Calculated properties

We ran GGA-PBEsol on TiAuZn2 (P4/mmm) and found that its B<sub>0</sub> is 131 GPa.

When Au<sub>5</sub>Li (P4/mmm) is calculated with SOGGA (remark: doubtful), the average DOS within approximately ±0.2 eV of the Fermi level is 0.241 states/eV per atom.

When Ni5In (P-62m) is calculated with PBEsol+SOC, the net magnetic moment μ is 0.22 Bohr magnetons per atom.

When Sc<sub>2</sub>HfS<sub>4</sub> (Cmmm) is calculated with HSE06 (remark: without LO-TO splitting), the ω<sub>max</sub>(Γ) is 352 cm^-1.

We ran SevenNet-l3i5+D3(BJ) (machine-learned potential) on BaCaGe<sub>4</sub>O<sub>10</sub> (P1) and found that its Voigt–Reuss–Hill shear modulus is 47.50 GPa, its E<sub>VRH</sub> is 124.6 GPa, its highest phonon frequency at q = 0 for the cell used in the calculation is 794.1 cm^-1, its ν (Hill average) is 0.312, its longitudinal sound velocity v<sub>l</sub> (polycrystalline) is 5.724 km/s and its aggregate shear-wave velocity V<sub>S</sub> is 2.994 km/s.

We ran HSE06 on VNi<sub>5</sub> (Cmmm) (remark: without LO-TO splitting) and found that its ω<sub>max</sub>(Γ) is 293 cm^-1.

We ran r²SCAN on BaPdAsO6 (P312) and found that its formation energy per atom is -1.43 eV/atom.

When MgZr3 (Fmmm) is calculated with r2SCAN+SOC, the average DOS within approximately ±0.4 eV of the Fermi level is 0.947 states/eV per atom.

We ran GGA-PBEsol on MnNi5Sn2N2 (I4/mmm) and found that its ν (Hill average) is 0.354, its longitudinal sound velocity v<sub>l</sub> (polycrystalline) is 5.585 km/s, its aggregate shear-wave velocity V<sub>S</sub> is 2.656 km/s and its θ<sub>D</sub> from the mean sound velocity is 394.2 K.

We ran GGA-PBEsol on BeMn<sub>3</sub>Se<sub>4</sub> (R3m) (remark: not the ground state) and found that its formation energy per atom is -0.27 eV/atom.

We ran r2SCAN+D3(BJ)-ATM on TaZr<sub>4</sub>TiN<sub>6</sub> (P4mm) and found that its average DOS within approximately ±0.4 eV of the Fermi level is 0.356 states/eV per atom.

We ran LDA on VTiSiC<sub>3</sub> (P3m1) (at 1.5 GPa) and found that its calculated energy band gap is 0.00 eV.

We ran GFN1-xTB (tight binding) on GaAl<sub>3</sub>P<sub>3</sub>Sb (P3m1) and found that its Voigt–Reuss–Hill shear modulus is 26.53 GPa, its E<sub>VRH</sub> is 70.68 GPa, its second-order elastic constant C<sub>11</sub> is 113.4 GPa, its second-order elastic constant C<sub>12</sub> is 55.76 GPa, its second-order elastic constant C<sub>13</sub> is 37.82 GPa and its second-order elastic constant C<sub>33</sub> is 143.1 GPa.

We ran HSE06+D3(BJ) on SiP (R-3m) (+1% biaxial strain in the (0001) plane) and found that its calculated direct gap E<sub>g</sub>,dir is 2.564 eV. Experimentally, unstrained SiP (Cmc21) has a band gap of 1.71 eV.

We ran HSE06 on In<sub>2</sub>Al<sub>3</sub>As<sub>5</sub> (I-4m2) (at 1 GPa) (remark: without LO-TO splitting) and found that its ω<sub>max</sub>(Γ) is 383 cm^-1.

We ran GGA-PBEsol on HfMoN (P4/nmm) and found that its resistivity ρ at 300 K is 16.6 μΩ cm.